First-principles data

When InSiCN (P3m1) is calculated with PBEsol+D3 (remark: doubtful: it includes the strain energy of another functional's geometry), the formation energy is -0.20 eV per atom.
We ran DFT (r2SCAN) on Rb3KS2 (rubidium potassium sulfide) (P-4m2) and found that its hole mass (harmonic mean over directions) is 2.788 m_e.
When K4SiCN4 (C2/m) is calculated with DFT-PBEsol (remark: doubtful), the mean electronic relative permittivity is 3.106 and the long-wavelength refractive index (mean over directions) is 1.762.
When GaSbNP (P3m1) is calculated with r2SCAN-L, the density of states within about 0.2 eV of the Fermi level is 0.347 states/eV per atom.
We ran hybrid DFT (HSE06) on BaCaGa intermetallic (P4/nmm) and found that its volume is 36.8 Å³ per atom.
When NiPt4 intermetallic (C2/m) is calculated with DFT (r2SCAN), the volume is 14.6 Å³ per atom.
We ran DFT-PBEsol on Ti5W3 intermetallic (P4/mmm) and found that its computed band gap is 0.00 eV.
In experiments on unstrained AgAlO2 (P63/mmc), the volume is 11.09 Å³/atom (diffraction). We ran OFR2 on delafossite silver aluminate (R-3m) (under biaxial strain of +1.6% in the (0001) plane) and found that its volume is 11.3 Å³ per atom.
When MgSn2 (R-3m) is calculated with DFT-PBEsol, the elastic Debye temperature is 197.3 K.
When SnSc2Se4 (tin scandium selenide) (R-3m) is calculated with evGW@r2SCAN, the computed band gap is 1.89 eV.
We ran r2SCAN-L on Ru2CuPtO8 (ruthenium copper platinum oxide) (Immm) (under biaxial strain of -0.5% in the (100) plane) and found that its computed band gap is 0.00 eV.
We ran DFT-PBEsol on Rb2CuAuC4 (rubidium copper gold carbide) (Pmmm) and found that its bulk modulus is 32 GPa.
We ran HISS on CaCu2P (calcium copper phosphide) (I-4m2) and found that its density of states within about 0.2 eV of the Fermi level is 0.441 states/eV per atom and its mean Fermi velocity is 4.482 10⁵ m/s.
When Y3AlN (Pm-3m) (+0.8% biaxial strain in the (111) plane) is calculated with hybrid DFT (HSE06), the density of states within about 0.2 eV of the Fermi level is 0.357 states/eV per atom, the energy relative to the unstrained cell is 1.823 meV/atom and the mean in-plane stress, positive in tension is 1.661 GPa.
We ran rev-vdW-DF2 on PbCdSe2 (lead cadmium selenide) (R3m) (remark: without LO-TO splitting) and found that its highest zone-center phonon is 179 cm⁻¹.
When V3Mo intermetallic (C2/m) is calculated with SOGGA, the volume is 13.5 Å³ per atom.
When Zn2InPN4 (I-4) is calculated with PET-OMAD-S (machine-learned potential), the shear modulus (Hill average) is 74.20 GPa, the Young's modulus (Hill average) is 194.3 GPa, the elastic constant C11 is 230.7 GPa, the elastic constant C12 is 126.7 GPa, the elastic constant C13 is 142.4 GPa and the elastic constant C33 is 245.7 GPa.
When Ti3S2Se4 (P3m1) (-1% biaxial strain in the (0001) plane) is calculated with rVV10, the volume is 21.3 Å³ per atom.
We ran HSE06+D3 on SiBiSe3 (P-31m) and found that its computed smallest direct gap is 1.499 eV.
We ran hybrid DFT (HSE06) on HfTiIr2Zn2Ga2 (P-4m2) and found that its volume is 15.1 Å³ per atom.
When HfNiCuIn intermetallic (F-43m) (under biaxial strain of -3% in the (001) plane) is calculated with hybrid DFT (HSE06), the density of states within about 0.2 eV of the Fermi level is 0.296 states/eV per atom, the mean Fermi velocity is 5.382 10⁵ m/s, the energy relative to the unstrained cell is 15.03 meV/atom and the mean in-plane stress, positive in tension is -4.884 GPa.
We ran DFT-PBEsol on RuNi3Si8 (ruthenium nickel silicide) (Pm-3m) and found that its lowest optical phonon at the zone centre (negative if imaginary) is 149.2 cm⁻¹, its electron-phonon coupling constant λ is 0.234 and its electrons' mean free path at 300 K is 16.75 nm.
We ran DFT-PBEsol on Ga3BP4 (P-4m2) (under biaxial strain of +2.25% in the (001) plane) and found that its volume is 18.2 Å³ per atom.
When SrHg2Mg2 intermetallic (I4/mmm) is calculated with DFT (r2SCAN), the density of states within about 0.2 eV of the Fermi level is 0.523 states/eV per atom.